Calculated properties

[HSE] SnF₂ (P4/nmm, no. 129): calculated minimum direct band gap = 4.46 eV
[HSE] ScO(HCO2) (Pmm2): calculated minimum direct band gap = 3.77 eV
[HSE] CuHgSI (Pna2₁, no. 33): calculated minimum direct band gap = 1.76 eV
[r²SCAN+rVV10] K₃SbTe₃ (R3m, no. 160): calculated minimum direct band gap = 1.10 eV
[r²SCAN] GeP₂ (Pnma, no. 62): calculated minimum direct band gap = 1.44 eV
[r²SCAN] Ca₄N₂IBr (R3̄m, no. 166): calculated minimum direct band gap = 2.81 eV
[HSE] AgCdScI₆ (P1, no. 1): calculated minimum direct band gap = 2.96 eV
[HSE] Ba₂MgMoO₆ (Fm3̄m, no. 225): calculated minimum direct band gap = 3.62 eV, theoretical density = 6.19 g/cm^3, E_hull (compound itself excluded from the hull) = -23 meV/atom; vs measured: band gap 2.7 eV (powder, diffuse reflectance)
[HSE] SrCaAs₂O₇ (C2, no. 5): calculated minimum direct band gap = 5.68 eV
[HSE] TlBa₂NbO₆ (I4/m, no. 87): calculated minimum direct band gap = 3.76 eV
[HSE] Li₄ZnO₃ (I4̄m2, no. 119): calculated minimum direct band gap = 4.90 eV
[HSE] Cs₂Ga₂As₂O₇ (P3̄m1, no. 164): calculated minimum direct band gap = 5.49 eV
[HSE] MgSnP₂ (Pmc2₁, no. 26): calculated minimum direct band gap = 1.48 eV
[HSE] DySBr (Pmmn, no. 59) (remark: 4f levels left out): calculated minimum direct band gap = 3.78 eV
[r²SCAN+rVV10] orthorhombic FeTe₂: calculated minimum direct band gap = 0.88 eV
[HSE] RbLiCoH₅ (Pmmm, no. 47): calculated minimum direct band gap = 2.34 eV